Simulation summary

DFT-PBEsol predicts that pyrochlore lutetium titanate (remark: without LO-TO splitting) has a highest phonon wavenumber at q = 0 (without LO–TO splitting) of 786 cm-1.
MACE-MPA-0+D3(BJ) (machine-learned potential) predicts that Ba3HfZrSnO9 (P3m1, trigonal) (remark: without LO-TO splitting) has a highest phonon wavenumber at q = 0 (without LO–TO splitting) of 748 cm-1.
DFT-PBEsol gives CsBaIrH6 (F-43m, cubic) (remark: without LO-TO splitting) a highest phonon wavenumber at q = 0 (without LO–TO splitting) of 1990 cm-1.
DFT-r2SCAN gives YVO4 (P4/nbm) (remark: without LO-TO splitting) a highest phonon wavenumber at q = 0 (without LO–TO splitting) of 818 cm-1. In the lab, YVO4 (I41/amd) shows a highest zone-centre phonon of 890 cm⁻¹ (spontaneous Raman).
PET-OMAD-S (machine-learned potential) gives B2 nickel monoaluminide (Pm-3m, cubic) (remark: without LO-TO splitting) a highest phonon wavenumber at q = 0 (without LO–TO splitting) of 297 cm-1.
SevenNet-0+D3(BJ) (machine-learned potential) predicts that ordered ZnS0.8Te0.2 (R3m, rhombohedral) (at 1.5 GPa) (remark: without LO-TO splitting) has a highest phonon wavenumber at q = 0 (without LO–TO splitting) of 307 cm-1.
HSE03 predicts that Cu2IrMg (P4/mmm) (remark: without LO-TO splitting) has a highest phonon wavenumber at q = 0 (without LO–TO splitting) of 315 cm-1.
DFT-HSE06 predicts that Ga4AlAs3N2 (C2, monoclinic) (at 16 GPa) (remark: without LO-TO splitting) has a highest phonon wavenumber at q = 0 (without LO–TO splitting) of 719 cm-1.
DFT-HSE06 gives NiSn2 (Fm-3m, cubic) (remark: without LO-TO splitting) a highest phonon wavenumber at q = 0 (without LO–TO splitting) of 167 cm-1.
MACE-MPA-0 (machine-learned potential) predicts that Ag3AsS2Te2 (C2, monoclinic) (on the lattice of Ag3SbS2Te2) (remark: without LO-TO splitting) has a highest phonon wavenumber at q = 0 (without LO–TO splitting) of 291 cm-1.
PET-MAD-S 1.6 (machine-learned potential) gives Mg3Pb4S7 (R-3m) (+2.25% uniaxial strain along [0001]) (remark: without LO-TO splitting) a highest phonon wavenumber at q = 0 (without LO–TO splitting) of 331 cm-1.
SevenNet-0 (machine-learned potential) gives YCd2AsO6 (R3, rhombohedral) (remark: without LO-TO splitting) a highest phonon wavenumber at q = 0 (without LO–TO splitting) of 683 cm-1.
r²SCAN+D3(BJ) gives bromosilane (Cmc21, orthorhombic) (remark: without LO-TO splitting) a highest phonon wavenumber at q = 0 (without LO–TO splitting) of 2292 cm-1.
DFT-r2SCAN predicts that KInS (P21/m, monoclinic) (+3% biaxial strain in the (001) plane, other dimensions held) (remark: without LO-TO splitting) has a highest phonon wavenumber at q = 0 (without LO–TO splitting) of 217 cm-1.
DFT-r2SCAN gives ordered Hg0.8Zn0.2Se0.4Te0.6 (R3m, rhombohedral) (remark: without LO-TO splitting) a highest phonon wavenumber at q = 0 (without LO–TO splitting) of 180 cm-1.
HSE06+D3 gives boron trichloride (P63/m, hexagonal) (at 4 GPa) (remark: without LO-TO splitting) a highest phonon wavenumber at q = 0 (without LO–TO splitting) of 965 cm-1.
DFT-r2SCAN gives Sr2SnSe3 (P-3m1, trigonal) (remark: without LO-TO splitting) a highest phonon wavenumber at q = 0 (without LO–TO splitting) of 182 cm-1.
DFT-PBEsol gives PdCu2Al (P4/mmm, tetragonal) (remark: without LO-TO splitting) a highest phonon wavenumber at q = 0 (without LO–TO splitting) of 284 cm-1.
DFT-r2SCAN predicts that AcScF6 (R-3m, rhombohedral) (at 8 GPa) (remark: without LO-TO splitting) has a highest phonon wavenumber at q = 0 (without LO–TO splitting) of 610 cm-1.
DFT-PBEsol gives La2Pt4ZnAg3 (C222, orthorhombic) (remark: without LO-TO splitting) a highest phonon wavenumber at q = 0 (without LO–TO splitting) of 191 cm-1.
DFT-HSE06 gives Cs2PbCl2At2 (I4/mmm, tetragonal) (at 6 GPa) (remark: without LO-TO splitting) a highest phonon wavenumber at q = 0 (without LO–TO splitting) of 228 cm-1.
DFT-PBEsol gives ZrRhPdAu (Pmmm) (remark: without LO-TO splitting) a highest phonon wavenumber at q = 0 (without LO–TO splitting) of 198 cm-1.
DFT-PBEsol predicts that MgAg2SnTe4 (I-4) (-1.2% uniaxial strain along [100]) (remark: without LO-TO splitting) has a highest phonon wavenumber at q = 0 (without LO–TO splitting) of 247 cm-1.
MACE-MPA-0 (machine-learned potential) predicts that Mn4Al3Si (P4/mmm) (+0.75% biaxial strain in the (001) plane) (remark: doubtful: it relaxed to a cell whose proportions differ from the given one's by over 8%; without LO-TO splitting) has a highest phonon wavenumber at q = 0 (without LO–TO splitting) of 280 cm-1.